Calculated properties

RuPt (P4/mmm), +4.5% shear strain between [100] and [001]; GAM (remark: without LO-TO splitting); maximum zone-center phonon frequency (no LO-TO splitting) 222 cm^-1
Bi4O7 (P-1, No. 2), +3% biaxial strain parallel to (100); DFT-r2SCAN (remark: without LO-TO splitting); maximum zone-center phonon frequency (no LO-TO splitting) 630 cm^-1
ilmenite NiTiO3 (R-3); DFT-HSE06 (remark: not the ground state; without LO-TO splitting); maximum zone-center phonon frequency (no LO-TO splitting) 724 cm^-1; vs measured: highest zone-centre phonon = 705 cm⁻¹ (powder, Raman spectroscopy)
Ti2VAg (P4_2/mmc, No. 131); PET-MAD-S 1.6 (machine-learned potential) (remark: without LO-TO splitting); maximum zone-center phonon frequency (no LO-TO splitting) 307 cm^-1
ordered Mg0.25Hg0.75S (P3m1, No. 156); DFT-r2SCAN (remark: without LO-TO splitting); maximum zone-center phonon frequency (no LO-TO splitting) 347 cm^-1
Mn4Ni4BiSb3 (P-43m, No. 215); PET-OMat-S (machine-learned potential) (remark: without LO-TO splitting); maximum zone-center phonon frequency (no LO-TO splitting) 229 cm^-1
SrCaMgAsSb (Cmc2_1, No. 36); DFT-r2SCAN (remark: without LO-TO splitting); maximum zone-center phonon frequency (no LO-TO splitting) 272 cm^-1
Pb5SnSe6 (P-3m1); DFT-r2SCAN (remark: without LO-TO splitting); maximum zone-center phonon frequency (no LO-TO splitting) 153 cm^-1
RbSnSb (R3m, No. 160); DFT-HSE06 (remark: without LO-TO splitting); maximum zone-center phonon frequency (no LO-TO splitting) 178 cm^-1
Nb3Ru4Cu (I4/mmm), -3.6% biaxial strain in the (001) plane, other dimensions held; SevenNet-l3i5 (machine-learned potential) (remark: without LO-TO splitting); maximum zone-center phonon frequency (no LO-TO splitting) 241 cm^-1
TaNbCo2Si2 (P-4m2), -1.5% biaxial strain in the (001) plane; DFT-PBEsol (remark: without LO-TO splitting); maximum zone-center phonon frequency (no LO-TO splitting) 377 cm^-1
GeGaAsS (P3m1); rev-vdW-DF2 (remark: without LO-TO splitting); maximum zone-center phonon frequency (no LO-TO splitting) 316 cm^-1